| Formula | Space group | System | Theory | Bulk modulus [GPa] | experimental value |
|---|---|---|---|---|---|
| ordered Ta<sub>0.5</sub>Nb<sub>0.5</sub>C | P4/mmm, #123 | - | PET-MAD-S 1.6 (machine-learned potential) | 235 | - |
| TaWGe4 | P4/mmm | - | GGA-PBEsol | 178 | - |
| SrGaSiH | P3m1, #156 | - | GGA-PBEsol | 55 | - |
| Lu<sub>2</sub>VPO<sub>8</sub> | I-4m2, #119 | - | PET-OMAD-S (machine-learned potential) | 132 | - |
| Li<sub>2</sub>PtSb | F-43m, #216 | - | GGA-PBEsol | 90 | - |
| YAlN<sub>2</sub> | P3m1, #156 | - | MACE-MPA-0+D3(BJ) (machine-learned potential) | 141 | - |
| TiTa<sub>2</sub>VC<sub>4</sub> | P4/mmm, #123 | - | GGA-PBEsol | 319 | - |
| Na<sub>4</sub>Mg<sub>3</sub>ZnAs<sub>4</sub> | I-42m, #121 | - | PET-OMAD-S (machine-learned potential) | 34 | - |
| Hf<sub>4</sub>CN<sub>2</sub> | I4/mmm, #139 | - | GGA-PBEsol | 228 | - |
| Be2TeSe | P-4m2 | - | GGA-PBEsol | 68 | - |
| scheelite-type BaWO4 | I41/a | - | PET-OMAD-S (machine-learned potential) | 60 | bulk modulus 52 GPa (scheelite, 300 K, powder x-ray diffraction under pressure) |
| D019 Ti<sub>3</sub>Ga | P6<sub>3</sub>/mmc, #194 | - | GGA-PBEsol | 127 | - |
| Hf<sub>2</sub>NbCN<sub>2</sub> | I4mm, #107 | - | PET-OMAD-S (machine-learned potential) | 261 | - |
| MgZn2Se3 | I-4m2 | - | DFT-LDA | 64 | - |
| nickel antimonide (NiSb) | P6<sub>3</sub>/mmc, #194 | using the NiAs cell parameters | GGA-PBEsol | 308 | - |
| CsCl-type ZrOs | - | - | GGA-PBEsol | 225 | - |
| CsLuS<sub>2</sub> | R-3m, #166 | - | PET-OMAD-S (machine-learned potential) | 41 | - |
| MgCd<sub>2</sub>Te<sub>3</sub> | P3m1, #156 | - | GGA-PBEsol | 40 | - |
| AlBNAs | R3m, #160 | -2% (0001) biaxial strain | GGA-PBEsol | 173 | - |
| Zr | Fm-3m | - | GGA-PBEsol | 96 | Zr (hcp, P63/mmc): bulk modulus 89.8 GPa (polycrystal, 298 K) |
| Zn2SeO | P-4m2 | - | PET-OMAD-S (machine-learned potential) | 91 | - |
| TiWN | P3m1 | - | MACE-MPA-0 (machine-learned potential) | 193 | - |
| ordered Hf<sub>0.5</sub>Ti<sub>0.5</sub>B<sub>2</sub> | Pmmm, #47 | - | GGA-PBEsol | 263 | - |
| Ta<sub>2</sub>NbN<sub>3</sub> | P-6m2, #187 | - | PET-MAD-S 1.6 (machine-learned potential) | 276 | - |
| CuTaW<sub>2</sub> | P4mm, #99 | - | r²SCAN | 251 | - |
| LiIrIn<sub>2</sub> | Fm-3m, #225 | - | DFT-LDA | 131 | - |
| B<sub>2</sub>PSb | R3m, #160 | uniaxial [0001] strain of +1.5% | GGA-PBEsol | 123 | - |
| rocksalt silver(I) bromide | Fm-3m, #225 | - | PET-OMAD-S (machine-learned potential) | 51 | bulk modulus 37.77 GPa (isothermal) |
| delafossite YCuO<sub>2</sub> | R-3m, #166 | - | GGA-PBEsol | 128 | - |
| B2 cesium bromide | - | P = 2 GPa | GGA-PBEsol | 26 | CsBr (Pm-3m) at ambient pressure: bulk modulus 15.92 GPa |
| lanthanum sesquiselenide (La<sub>2</sub>Se<sub>3</sub>) | P-3m1, #164 | - | GGA-PBEsol | 52 | - |
| body-centered cubic niobium metal | - | - | GGA-PBEsol | 185 | bulk modulus 170 GPa (bcc) |